Ba1 Si3 Zn4 [P4/mmm]
functional: GGA-PBEsol
remark: without LO-TO splitting
maximum zone-center phonon frequency (no LO-TO splitting): 366 cm^-1

Fe1 Ga1 Mn1 Ni1 [F-43m], at 10 GPa
functional: MACE-MPA-0 (machine-learned potential)
remark: without LO-TO splitting
maximum zone-center phonon frequency (no LO-TO splitting): 260 cm^-1

Al1 Ge2 Sb1 [I-42d]
functional: GGA-PBEsol
remark: without LO-TO splitting
maximum zone-center phonon frequency (no LO-TO splitting): 362 cm^-1

Ba4 C2 Cu1 Li1 O10 [I-42m], uniaxial strain ∥ [100]: +0.75%
functional: PET-OMAD-S+D3(BJ) (machine-learned potential)
remark: without LO-TO splitting
maximum zone-center phonon frequency (no LO-TO splitting): 1431 cm^-1

Co2 Mg1 Ta1 [P4/mmm]
functional: GGA-PBEsol
remark: without LO-TO splitting
maximum zone-center phonon frequency (no LO-TO splitting): 312 cm^-1

Al1 N3 Sc2 [I4/mmm], uniaxial strain ∥ [001]: +1.5%
functional: r²SCAN
remark: without LO-TO splitting
maximum zone-center phonon frequency (no LO-TO splitting): 717 cm^-1

cesium hexafluorohafnate [Fm-3m]
functional: DFT-LDA
remark: without LO-TO splitting
maximum zone-center phonon frequency (no LO-TO splitting): 600 cm^-1

Ga1 In3 P3 Sb1 [Cm]
functional: MACE-MPA-0 (machine-learned potential)
remark: without LO-TO splitting
maximum zone-center phonon frequency (no LO-TO splitting): 321 cm^-1

Be3ZnSe4 [P-43m], at 5 GPa
functional: r²SCAN
remark: without LO-TO splitting
maximum zone-center phonon frequency (no LO-TO splitting): 588 cm^-1

Hg1 Na1 P1 S4 [I-4]
functional: r²SCAN
remark: without LO-TO splitting
maximum zone-center phonon frequency (no LO-TO splitting): 537 cm^-1

Au1 Pt1 Rh1 Y1 [Pmmm]
functional: PET-OMAD-S (machine-learned potential)
remark: without LO-TO splitting
maximum zone-center phonon frequency (no LO-TO splitting): 198 cm^-1

Cd1 S2 Zn1 [P3m1], +2% equibiaxial strain in (0001), other strain components zero
functional: GGA-PBEsol
remark: without LO-TO splitting
maximum zone-center phonon frequency (no LO-TO splitting): 310 cm^-1

Xe [P63/mmc], at 1.5 GPa
functional: SevenNet-l3i5+D3(BJ) (machine-learned potential)
remark: without LO-TO splitting
maximum zone-center phonon frequency (no LO-TO splitting): 64 cm^-1

RhCuTe4 [P2/m]
functional: MACE-MPA-0 (machine-learned potential)
remark: without LO-TO splitting
maximum zone-center phonon frequency (no LO-TO splitting): 208 cm^-1

As1 Cd1 Ge1 Sb1 [Cc], -1% (100) biaxial strain
functional: PET-OMat-S (machine-learned potential)
remark: without LO-TO splitting
maximum zone-center phonon frequency (no LO-TO splitting): 244 cm^-1

Bi1 Sb1 Sc2 Ti2 [I4mm]
functional: GGA-PBEsol
remark: without LO-TO splitting
maximum zone-center phonon frequency (no LO-TO splitting): 264 cm^-1

CuC2N3 [Cmcm]
functional: rVV10
remark: without LO-TO splitting
maximum zone-center phonon frequency (no LO-TO splitting): 2362 cm^-1
experiment: highest zone-centre phonon = 2294 cm⁻¹ (powder, Raman and infrared spectroscopy)

Bi2 Pb1 S4 [R-3m]
functional: DFT-LDA
remark: without LO-TO splitting
maximum zone-center phonon frequency (no LO-TO splitting): 261 cm^-1

ZrHfZn4 [F-43m], on the lattice of ZrTiZn4
functional: GGA-PBEsol
remark: without LO-TO splitting
maximum zone-center phonon frequency (no LO-TO splitting): 302 cm^-1

Br1 Cl5 Cs2 Ge1 [I4mm], uniaxial strain ∥ [110]: -0.8%
functional: HISS
remark: without LO-TO splitting
maximum zone-center phonon frequency (no LO-TO splitting): 320 cm^-1

Ca1 Ge1 Ir2 Si1 [I4mm], +1% (100) biaxial strain
functional: GGA-PBEsol
remark: without LO-TO splitting
maximum zone-center phonon frequency (no LO-TO splitting): 401 cm^-1

As1 Ga3 N2 [P3m1], +1% (10-10) biaxial strain
functional: r²SCAN
remark: without LO-TO splitting
maximum zone-center phonon frequency (no LO-TO splitting): 640 cm^-1

Co1 Ir1 Nb1 Ru1 [Pmmm]
functional: PET-OMat-S (machine-learned potential)
remark: without LO-TO splitting
maximum zone-center phonon frequency (no LO-TO splitting): 203 cm^-1

Si3 Sn1 [P3m1]
functional: r²SCAN
remark: without LO-TO splitting
maximum zone-center phonon frequency (no LO-TO splitting): 476 cm^-1

Pb1 S1 Se1 Sn1 [Pmm2], +1% (100) biaxial strain
functional: SevenNet-l3i5 (machine-learned potential)
remark: without LO-TO splitting
maximum zone-center phonon frequency (no LO-TO splitting): 200 cm^-1

fct iron platinum, at 12 GPa
functional: DFT-LDA
remark: without LO-TO splitting
maximum zone-center phonon frequency (no LO-TO splitting): 265 cm^-1

Cd2 Pb2 S3 Te1 [R3m]
functional: r²SCAN
remark: without LO-TO splitting
maximum zone-center phonon frequency (no LO-TO splitting): 276 cm^-1

TiTa2Nb3 [P4/mmm]
functional: PET-OMAD-S (machine-learned potential)
remark: without LO-TO splitting
maximum zone-center phonon frequency (no LO-TO splitting): 216 cm^-1

Al3B2P4Sb [R3m]
functional: MACE-MPA-0 (machine-learned potential)
remark: without LO-TO splitting
maximum zone-center phonon frequency (no LO-TO splitting): 561 cm^-1

CaNiSi2 [R3m]
functional: SevenNet-0 (machine-learned potential)
remark: without LO-TO splitting
maximum zone-center phonon frequency (no LO-TO splitting): 365 cm^-1

C1 Nb1 Se2 Ta1 [C2/m]
functional: rVV10
remark: without LO-TO splitting
maximum zone-center phonon frequency (no LO-TO splitting): 582 cm^-1

C2 N2 Na2 O1 S1 [Pm]
functional: rVV10
remark: without LO-TO splitting
maximum zone-center phonon frequency (no LO-TO splitting): 2170 cm^-1